Task: estimate the WC result for TiMoRu3Ir3 (space group P4mm).
Answer: near-Fermi-level density of states (DOS, window half-width ≈ 0.2 eV) 0.829 states/eV per atom

Task: estimate the r²SCAN result for KMgScH6 (space group P-6m2).
Answer: atomic volume 10 Å3/atom

Task: estimate the GGA-PBEsol result for MgCu2Se2 (space group P-4m2).
Answer: heat of formation -0.5 eV/atom

Q: What does r2SCAN+rVV10 give for CrSb2F12 (space group P-1)?
A: The direction-averaged hole mass mh (harmonic mean) is 2.556 m_e and the maximum local spin moment is 3.698 Bohr magnetons.

Q: What does GGA-PBEsol give for brannerite-type CuV2O6 (space group C2/m) (remark: not the ground state)?
A: The crystal density is 4.522 g/cm^3, the mean NN distance is 1.737 angstrom, the a-axis lattice constant is 9.182 angstrom, the b is 3.510 angstrom, the c is 6.394 angstrom and the β (conventional cell) is 111.3 deg.

Task: estimate the GGA-PBEsol result for In3Ga2AlSb6 (space group P3m1).
Answer: heat of formation -0.1 eV/atom

Q: What does HSE06@PBE give for ordered Sn0.5Ge0.5Se0.5Te0.5 (space group Pmn2_1)?
A: The theoretical minimum direct band gap is 0.936 eV.

Task: estimate the optB88-vdW result for NbNi9Al2 (space group P4/mmm) (uniaxial strain ∥ [100]: +0.75%) (remark: doubtful).
Answer: near-Fermi-level density of states (DOS, window half-width ≈ 0.4 eV) 0.531 states/eV per atom

Task: estimate the GGA-PBE result for AuCu9Ga2 (space group P3m1) (biaxially strained by -0.8% in the (0001) plane).
Answer: atomic volume 13 Å3/atom

Task: estimate the PBE+D4 result for ordered CuIn0.5Ga0.5O2 (space group P-3m1) (biaxially strained by -1.2% in the (0001) plane).
Answer: strain energy Es 2.752 meV/atom and mean in-plane stress σ∥ (positive = tensile) -2.663 GPa

Q: What does PBE+U give for BaCo2Ge2O8 (space group P1)?
A: The a-axis lattice constant is 5.469 angstrom, the b is 5.532 angstrom and the c is 8.234 angstrom.

Q: What does r²SCAN give for SiC (space group P63/mmc) (remark: doubtful: it includes the strain energy of another functional's geometry)?
A: The energy relative to the P3m1 phase is 352.8 meV/atom.

Q: What does GGA-PBE give for LiPtO6Cl (space group P312)?
A: The elastic constant C13 is 12.45 GPa, the elastic constant C33 is 70.68 GPa, the elastic constant C44 is 6.83 GPa and the polycrystalline Poisson's ratio ν (Hill average) is 0.320.

Q: What does MACE-MPA-0 (machine-learned potential) give for HgCdSTe (space group P-4m2)?
A: The lowest ω_opt(Γ) (< 0 if imaginary) is 18.83 cm-1.

Q: What does r²SCAN give for B2NAs (space group P-4m2) (biaxially strained by -0.5% in the (110) plane)?
A: The lowest ω_opt(Γ) (< 0 if imaginary) is 317.5 cm-1.

Q: What does optB86b-vdW give for α-caesium tin bromide?
A: The electron effective mass is 0.12 m_e.

Task: estimate the HSE06@PBE result for zinc monoxide (space group P4_2/mnm) (biaxially strained by +3% in the (001) plane).
Answer: theoretical minimum direct band gap 2.417 eV
In experiments on unstrained ZnO (wurtzite, P63mc), the band gap is 3.37 eV.

Task: estimate the GGA-PBEsol result for Mn3AgN (space group P-4m2).
Answer: magnetic moment per atom 0.0 μB per atom

Q: What does PET-OMat-S (machine-learned potential) give for LaAlSi (space group I4_1md) (biaxially strained by +1% in the (001) plane)?
A: The strain energy Es is 1.860 meV/atom and the mean in-plane stress σ∥ (positive = tensile) is 1.284 GPa.

Q: What does SCAN give for Sn2Pb3SSe4 (space group Cm) (remark: doubtful: it includes the strain energy of another functional's geometry)?
A: The heat of formation is -0.5 eV/atom.

Q: What does PBE+U give for FeCo3Ni8O16 (space group R3m)?
A: The maximum local spin moment is 4.190 Bohr magnetons.

Q: What does LDA give for MoSeTe (space group Pm)?
A: The near-Fermi-level density of states (DOS, window half-width ≈ 0.4 eV) is 0.352 states/eV per atom.

Task: estimate the r²SCAN result for fluorite-type LuH2 (space group Fm-3m).
Answer: atomic volume 10 Å3/atom
When LuH2 (Fm-3m) is measured, the volume is 10.62 Å³/atom (diffraction).

Task: estimate the GGA-PBEsol result for BiNiO3 (space group R3c) (+1% biaxial strain in the (0001) plane).
Answer: strain energy Es 1.810 meV/atom and mean in-plane stress σ∥ (positive = tensile) 2.817 GPa

Task: estimate the GGA-PBE result for zinc germanium dinitride (space group R3m).
Answer: atomic volume 12 Å3/atom
Experimentally, ZnGeN2 (Pna21) has a volume of 11.40 Å³/atom (diffraction).

Q: What does PET-OMAD-S (machine-learned potential) give for ordered Ba0.5Sr0.5HfO3 (space group P4/mmm) (biaxially strained by -0.8% in the (110) plane)?
A: The strain energy Es is 1.855 meV/atom and the mean in-plane stress σ∥ (positive = tensile) is -2.680 GPa.

Task: estimate the PET-OMat-S (machine-learned potential) result for TiTa2NbO8 (space group Immm) (uniaxial strain ∥ [100]: +1%).
Answer: strain energy Es 0.621 meV/atom and σ (uniaxial, tension positive) 1.656 GPa

Task: estimate the GGA-PBEsol result for AlBN2 (space group R3m) (P = 2.5 GPa).
Answer: atomic volume 8 Å3/atom

Task: estimate the revTPSS result for ordered LuSb0.75P0.25 (space group Pm-3m) (remark: doubtful).
Answer: longitudinal acoustic velocity (polycrystalline average) 3.937 km/s, S-wave velocity of the polycrystalline material 2.336 km/s and Debye temperature from elastic constants 260.7 K

Q: What does MACE-MPA-0 (machine-learned potential) give for anhydrite II (anhydrous calcium sulfate) (uniaxial strain ∥ [100]: -1.6%)?
A: The strain energy Es is 1.091 meV/atom and the σ (uniaxial, tension positive) is -1.708 GPa.

Task: estimate the GGA-PBEsol result for Au4InGa (space group C2).
Answer: crystal density 14.79 g/cm^3, mean NN distance 2.650 angstrom, a-axis lattice constant 8.137 angstrom, b 4.992 angstrom, c 6.678 angstrom and β (conventional cell) 126.4 deg

Q: What does LDA give for ordered NbAs0.25P0.75 (space group C2) (-3% biaxial strain parallel to (001), zero out-of-plane strain) (remark: doubtful)?
A: The near-Fermi-level density of states (DOS, window half-width ≈ 0.2 eV) is 0.093 states/eV per atom and the strain energy Es is 50.17 meV/atom.